DFT results

Compound & Space group & System & Method & Remark & Cell volume per atom [A^3/atom] & experimental value \\
\hline
CrMnO4 & P21/m & - & MACE-MPA-0 (machine-learned potential) & - & 10.6 & CrMnO4 (Cmcm): volume = 12.84 Å³/atom (298 K, diffraction) \\
Ir3O8Ti & Cmmm & -1% uniaxial strain along [001] & DFT-PBEsol & - & 10.6 & - \\
body-centered cubic Ag & - & - & GFN1-xTB (tight binding) & - & 19.1 & Ag (Fm-3m): volume = 16.87 Å³/atom (diffraction) \\
ordered Cd0.2Zn0.8S & R3m & - & DFT-PBEsol & - & 20.3 & - \\
Pb3CdS2Te2 & P4/mmm & - & DFT-PBE & - & 30.0 & - \\
BaHfZn2 & P4/mmm & -1% uniaxial strain along [110] & DFT-PBE & - & 24.2 & - \\
TiSi2C3 & P3m1 & +2% uniaxial strain along [0001] & PET-OMat-S (machine-learned potential) & - & 11.5 & - \\
AgAlCuPt & Pmmm & - & optB88-vdW & - & 15.0 & - \\
Ge2N2O & Cmc21 & - & MACE-MPA-0 (machine-learned potential) & - & 14.2 & volume = 13.68 Å³/atom (diffraction) \\
ZrTa4W3C8 & R3m & -2.4% biaxial strain in the (0001) plane & TPSS & - & 10.8 & - \\
ordered Sn0.125Si0.375Ge0.5 & Amm2 & -1.2% biaxial strain in the (010) plane & DFT-PBE & - & 23.5 & - \\
Ca2O & R-3m & - & DFT (LDA) & - & 20.0 & - \\
ordered Mg0.5Zn0.5O & R-3m & - & rigid-ion Morse (force field) & - & 9.3 & - \\
ordered Sn0.25Ge0.75 & P3m1 & +2.4% uniaxial strain along [0001] & GFN1-xTB (tight binding) & - & 26.4 & - \\
NiO4P & P3121 & - & optB88-vdW & - & 12.2 & - \\
24R-CSi & R3m & -3% biaxial strain in the (0001) plane & PET-OMAD-S (machine-learned potential) & - & 9.8 & unstrained CSi (24-layer polytype, R3m): volume = 10.37 Å³/atom (diffraction) \\
ordered ZnScAl0.5Ga0.5O4 & Pm & - & MACE-MPA-0 (machine-learned potential) & - & 11.4 & - \\
Cu2Sc & I4/mmm & - & DFT-PBEsol & - & 14.4 & - \\
Ta3V8W & R3m & -2.4% biaxial strain in the (0001) plane & DFT-PBE & - & 14.6 & - \\
Mg4Ga2O7 & P63/mmc & - & DFT-PBEsol & - & 11.2 & - \\
HfO4Sn & Cmmm & - & PET-OMat-S (machine-learned potential) & - & 12.7 & - \\
alpha-Sn2P2O7 & P21/c & +1.5% biaxial strain in the (001) plane & PET-OMat-S (machine-learned potential) & - & 16.8 & unstrained Sn2P2O7 (P-1): volume = 15.01 Å³/atom (93 K, diffraction) \\
ordered Li3P0.5As0.5 & P-6m2 & - & DFT-PBE & - & 15.5 & - \\
CdH2Li & P4/mmm & at 10 GPa & SevenNet-l3i5 (machine-learned potential) & - & 9.8 & - \\
NbO5Ta & Pm & - & DFT-PBE & - & 14.1 & - \\
CSi3 & P3m1 & +0.5% uniaxial strain along [0001] & TPSS & - & 14.7 & - \\
BaPbZr2O6 & I4mm & -0.8% biaxial strain in the (001) plane & DFT-PBEsol & - & 14.4 & - \\
ordered Ge0.5Si0.5O2 & I-4 & +2.4% biaxial strain in the (110) plane & rigid-ion Morse (force field) & doubtful & 19.1 & - \\
Ti4CN3 & P4/mmm & +1% uniaxial strain along [001] & DFT-PBE & - & 9.8 & - \\
rhombohedral S2W & - & - & GFN1-xTB (tight binding) & - & 16.9 & volume = 17.74 Å³/atom (diffraction) \\
BaF3Na & Pm-3m & - & PET-MAD-S 1.6 (machine-learned potential) & - & 14.8 & - \\
Cd5HgS6 & Cm & +0.5% biaxial strain in the (001) plane & Stillinger-Weber (force field) & - & 25.1 & - \\